DFT (r2SCAN) run on ordered Hf0.25Zr0.5Ti0.25O2 (I-42m), -3% uniaxial strain along [100] finished: electron band mass = 3.10 m0
PW91 run on ZnMn6GeC2 (P4/mmm) (remark: doubtful: it includes the strain energy of another functional's geometry) finished: E_form = -0.07 eV/atom
DFT-PBEsol run on Co3LaB4O12 (R32), +1% biaxial strain in the (0001) plane finished: out-of-plane strain ε⊥ for the (0001) orientation = -1.154 %
DFT-PBEsol run on ZrHfH4 (C2/m) finished: D(EF) = 0.185 states/eV per atom
optB88-vdW run on Pd3Fe (Pm-3m), on the lattice of FeCo3 finished: mean density of states in a window of roughly ±0.2 eV centred on EF = 0.914 states/eV per atom, Fermi-surface average of vF = 3.046 10⁵ m/s, electron spin polarization in an energy window around EF = -53.12 %, maximum site-projected spin moment = 2.932 Bohr magnetons; vs observed: unstrained Pd3Fe (ordered AuCu3 type, Pm-3m): ordered moment 2.73 μB (for Fe)
DFT-PBEsol run on IrZn (Pm-3m) finished: mean density of states in a window of roughly ±0.2 eV centred on EF = 0.907 states/eV per atom, Fermi-surface average of vF = 4.635 10⁵ m/s, G_Hill = 88.12 GPa, Hill Young's modulus EH = 235.4 GPa, second-order elastic constant C11 = 297.8 GPa, second-order elastic constant C12 = 208.8 GPa
HSE06@PBE run on Na6AsPO8 (P23), at 5 GPa finished: calculated VBM–CBM gap = 5.62 eV
DFT-PBEsol run on w-AlN finished: ε(0) = 8.6; vs observed: static permittivity 8.5 (wurtzite, approximate)
DFT-PBE run on In3AlP2N2 (Amm2) finished: volume = 19.2 Å^3/atom
DFT-PBEsol run on Al2BiYO6 (I-42m) finished: calculated VBM–CBM gap = 2.62 eV
PET-OMAD-S (machine-learned potential) run on ordered HgS0.5Se0.5 (R3m), on the lattice of Cd2SSe finished: second-order elastic constant C44 = 10.08 GPa, isotropic Poisson ratio (VRH) = 0.403, longitudinal sound velocity vl (polycrystalline) = 3.081 km/s, polycrystalline shear wave velocity = 1.241 km/s, Debye temperature from elastic constants = 140.6 K
HSE06@PBE run on ordered MgSe0.25Te0.75 (I-42m) finished: calculated minimum direct band gap = 3.030 eV
DFT-PBEsol run on corundum-type Cr2O3, +1% biaxial strain in the (10-10) plane finished: maximum site-projected spin moment = 2.530 Bohr magnetons, strain energy per atom = 1.743 meV atom⁻¹, ⟨σ∥⟩ (tension positive) = 3.260 GPa; vs observed: unstrained Cr2O3 (corundum, R-3c): ordered moment 2.76 μB (for Cr, extrapolated to 0 K)
DFT (r2SCAN) run on TiNbC2 (P4/mmm) finished: mean density of states in a window of roughly ±0.2 eV centred on EF = 0.305 states/eV per atom, Fermi-surface average of vF = 6.601 10⁵ m/s, G_Hill = 219.2 GPa, Hill Young's modulus EH = 525.3 GPa, second-order elastic constant C11 = 569.7 GPa, second-order elastic constant C12 = 174.0 GPa
DFT-PBEsol run on ordered BaZr0.5Ti0.5O3 (P4/mmm) finished: calculated VBM–CBM gap = 2.20 eV; vs observed: BaZr0.5Ti0.5O3 (alloy, Pm-3m): band gap 3.3 eV (diffuse reflectance)
DFT (r2SCAN) run on Co3PdGeSi3 (Pm) (remark: doubtful: it includes the strain energy of another functional's geometry) finished: E_form = -0.36 eV/atom
PET-OMAD-S (machine-learned potential) run on Cs2Se (P63/mmc) finished: volume = 39.1 Å^3/atom
PET-OMat-S (machine-learned potential) run on Al8CuNi6Pt (Pmmm) finished: E_form = -0.64 eV/atom
revPBE run on MoTiN2 (P-3m1) (remark: without LO-TO splitting) finished: highest Γ-point phonon frequency = 581 cm^-1
DFT-PBE run on Ga4P2AsSb (Pmm2) finished: calculated VBM–CBM gap = 0.28 eV
DFT-PBEsol run on 4H-SiC, started as P63mc (form 2) (remark: doubtful: it includes the strain energy of another functional's geometry) finished: energy relative to the P63mc (form 1) phase = -0.20 meV atom⁻¹
rev-vdW-DF2 run on Sn2BaO3 (P4/nmm) finished: E_form = -1.71 eV/atom
DFT (LDA) run on GaAl4As5 (R3m) finished: volume = 22.3 Å^3/atom
DFT (r2SCAN) run on TiSi2O6 (C2/c) (remark: doubtful) finished: electron band mass = 7.84 m0